Simulation summary

## NiPd₃Pt₄Sn₄ (space group Cm, monoclinic)
DFT (PBEsol) results
mean atomic volume: 16.7 Å³/atom

## Sb₃As₅Se₁₂ (space group Pm, monoclinic)
HSE06+D3 results
mean atomic volume: 26.0 Å³/atom

## TaNb₅Ru₆ (space group Immm, orthorhombic)
MACE-MPA-0 (machine-learned potential) results
mean atomic volume: 16.2 Å³/atom

## Sc4CNS2 (space group P2/m)
DFT (PBEsol) results
mean atomic volume: 14.3 Å³/atom

## silver gallium sulfide (AgGaS₂) (space group Fdd2, orthorhombic)
DFT (r2SCAN) results
mean atomic volume: 21.5 Å³/atom
experiment: AgGaS2 (I-42d): volume = 21.30 Å³/atom (diffraction)

## CaGa₂Sn (space group P4/mmm, tetragonal)
DFT (PBEsol) results
mean atomic volume: 21.6 Å³/atom

## La5Au (space group P4/mmm)
DFT (r2SCAN) results
mean atomic volume: 33.3 Å³/atom

## Mn2Sn3O8 (space group C2/m)
rigid-ion Morse (force field) results
mean atomic volume: 13.1 Å³/atom

## PbBi₂O₆ (space group P-31m, trigonal)
DFT (r2SCAN) results
mean atomic volume: 16.1 Å³/atom

## Mn2FePd3Ni3 (space group R32)
DFT (PBEsol) results
remark: not the ground state
mean atomic volume: 12.7 Å³/atom

## L12 trinickel silicide
DFT (r2SCAN) results
mean atomic volume: 10.4 Å³/atom

## Ag₃SbS₂Se₂ (space group P1, triclinic)
DFT (r2SCAN) results
mean atomic volume: 25.7 Å³/atom

## Cs₂GeCl₄Br₂ (space group I4/mmm, tetragonal)
AM05 results
mean atomic volume: 32.8 Å³/atom

## Cu₃Ni₃Sb₂ (space group Fmmm, orthorhombic)
SG4 results
mean atomic volume: 13.2 Å³/atom

## AgAuIn2Sn2 (space group P-4m2)
DFT (r2SCAN) results
mean atomic volume: 24.7 Å³/atom

## A15 Ti₃Pt
HSE03 results
mean atomic volume: 15.8 Å³/atom
experiment: volume = 15.91 Å³/atom (diffraction)

## Zr₅TaRu₈Ga₂ (space group P2/m, monoclinic)
DFT (PBEsol) results
mean atomic volume: 15.8 Å³/atom

## zirconium germanate (ZrGeO₄) (space group P4/nbm, tetragonal)
SevenNet-l3i5 (machine-learned potential) results
mean atomic volume: 10.7 Å³/atom
experiment: ZrGeO4 (I41/a): volume = 10.41 Å³/atom (diffraction)

## NbW₃Mo₂ (space group Imma, orthorhombic)
PET-OMat-S (machine-learned potential) results
mean atomic volume: 16.4 Å³/atom

## Co₂AlGe₂ (space group P-3m1, trigonal)
DFT (PBEsol) results
mean atomic volume: 13.3 Å³/atom

## Ru₄Ni₃ (space group C2/m, monoclinic)
DFT (PBEsol) results
mean atomic volume: 12.1 Å³/atom

## InGa₅NP₄As (space group R3, rhombohedral)
r²SCAN+D3(BJ)-ATM results
mean atomic volume: 19.5 Å³/atom

## KAg₂SbSe₄ (space group I-42m, tetragonal)
DFT (PBEsol) results
mean atomic volume: 28.1 Å³/atom

## Cs₃RbRhO₄ (space group Cm, monoclinic)
MACE-MPA-0 (machine-learned potential) results
mean atomic volume: 25.0 Å³/atom